Simulation summary

We ran r²SCAN on BaCa2(AsO4)2 (space group R-3) and found that its volume is 14 Å³/atom. We ran r²SCAN on keithconnite (Pd20Te7) and found that its volume is 17 Å³/atom. We ran r2SCAN+rVV10 on WNb4Se10 (space group R3m) and found that its volume is 22 Å³/atom. When AgPdHf4 (space group P4/mmm) is calculated with r²SCAN, the volume is 20 Å³/atom. We ran r²SCAN on SnZnMgO4 (space group P4_122) and found that its volume is 11 Å³/atom. When Zn5Se4S (space group I-4) is calculated with optB86b-vdW, the volume is 22 Å³/atom. When VNb7La8O32 (space group P2) is calculated with r2SCAN+rVV10, the volume is 14 Å³/atom. We ran r2SCAN+U on TiNiLiO4 (space group C2/c) and found that its volume is 10 Å³/atom. When CsIn5S8 (space group C2/m) is calculated with r²SCAN, the volume is 24 Å³/atom. When SnTl2Te5 (space group I4/mcm) is calculated with r2SCAN+rVV10, the volume is 33 Å³/atom. When Al2MnSi (space group P4_2nm) is calculated with r²SCAN, the volume is 15 Å³/atom. We ran r²SCAN on Ba2TeF2 (space group P-3m1) and found that its volume is 29 Å³/atom. We ran r2SCAN+rVV10 on Sc4SbTe3 (space group P-3m1) and found that its volume is 25 Å³/atom. When Zr2Ni (I4/mcm) is measured, the volume is 18.32 Å³/atom (diffraction). We ran r²SCAN on C16 Zr2Ni (space group I4/mcm) and found that its volume is 18 Å³/atom. When Au2CuAsTe4 (space group I-42m) is calculated with r2SCAN+rVV10, the volume is 29 Å³/atom. When Be3ZnSe4 (space group I-42m) is calculated with r²SCAN, the volume is 18 Å³/atom.